| Formula | Space group | Case | Method | Remark | Result | experimental value |
|---|---|---|---|---|---|---|
| Ag4Nb | R-3m, No. 166 | - | PBEsol+DMFT | - | largest persistent d-electron local moment in the paramagnet 0.141 Bohr magnetons; largest instantaneous d-shell magnetic moment 1.781 Bohr magnetons; quasiparticle mass enhancement factor m*/m_b 1.089 | - |
| PbGeAs2 | I-42d, No. 122 | at 1 GPa | r2SCAN meta-GGA | - | mean atomic volume 25.8 Å³/atom | - |
| monoclinic silver carbonate | - | - | BEEF-vdW | - | mean atomic volume 14.1 Å³/atom | volume = 12.57 Å³/atom (diffraction) |
| NiOF3 | C2/m, No. 12 | - | DFT-LDA | - | highest spin moment of any atom 1.574 Bohr magnetons | - |
| VInF6 | Fm-3m, No. 225 | - | GGA-PBEsol | - | mean atomic volume 16.0 Å³/atom | - |
| SnHfS2Se2 | C2/m, No. 12 | - | r²SCAN+rVV10 | - | heat of formation -1.03 eV atom⁻¹ | - |
| Ga2Hg2Y | I4/mmm, No. 139 | - | GGA-PBEsol | - | density of electronic states g(E) within roughly 0.2 eV on either side of the Fermi level 0.226 states/eV per atom | - |
| Ca3ZrTiRuO9 | Amm2 | - | r2SCAN meta-GGA | - | net spin moment 0.13 Bohr magnetons per atom | - |
| Pt4CaSrSb4 | P4mm, No. 99 | +3% biaxial strain in the (001) plane | OFR2 | - | mean atomic volume 23.2 Å³/atom | - |
| Mo4WNb2 | Fmm2, No. 42 | - | r2SCAN meta-GGA | - | mean atomic volume 16.3 Å³/atom | - |
| SrPbZn2Cl8 | I-4 | on the lattice of SrCaZn2Cl8 | DD-r²SCANH | - | theoretical minimum direct energy gap 6.716 eV; median ħω of optical transitions 11.24 eV | - |
| Ni7Ti2 | Fmmm, No. 69 | - | r²SCAN+rVV10 | - | density of electronic states g(E) within roughly 0.2 eV on either side of the Fermi level 0.947 states/eV per atom | - |
| double perovskite RuLuBa2O6 | - | started as P-1 | HSE06 hybrid DFT | not the ground state | mean atomic volume 14.2 Å³/atom | volume = 14.15 Å³/atom (diffraction) |
| Hf4Au4BiSb3 | Fmm2 | - | HSE06+D3(BJ) | - | mean atomic volume 22.1 Å³/atom | - |
| SnAu2U | R-3m, No. 166 | +2.25% uniaxial strain along [1-100] | r2SCAN meta-GGA | - | net spin moment 0.00 Bohr magnetons per atom | - |
| TaScCa2O6 | Fm-3m, No. 225 | - | r2SCAN meta-GGA | - | mean atomic volume 12.9 Å³/atom | - |